First-principles data

| Formula | Symmetry | System | expt. | Method | Remark | Calculated VBM–CBM gap [eV] |
|---|---|---|---|---|---|---|
| Si | R-3m | - | Si (Fd-3m): band gap = 1.17 eV (0 K) | HISS+SOC | doubtful: it relaxed to a cell whose proportions differ from the given one's by over 8% | 0.00 |
| metacinnabar (mercury sulfide) | - | -2.4% uniaxial strain along [111] | HgS (F-43m): optical gap = 0.54 eV (film, absorption edge from transmission and reflection) | WC | - | 0.00 |
| LaScO3 (lanthanum scandate) | P3m1 | - | LaScO3 (Pnma): band gap = 6.0 eV (onset of optical conductivity) | DFT (LDA) | - | 3.55 |
| TiC | P-6m2 | - | - | HISS | - | 0.00 |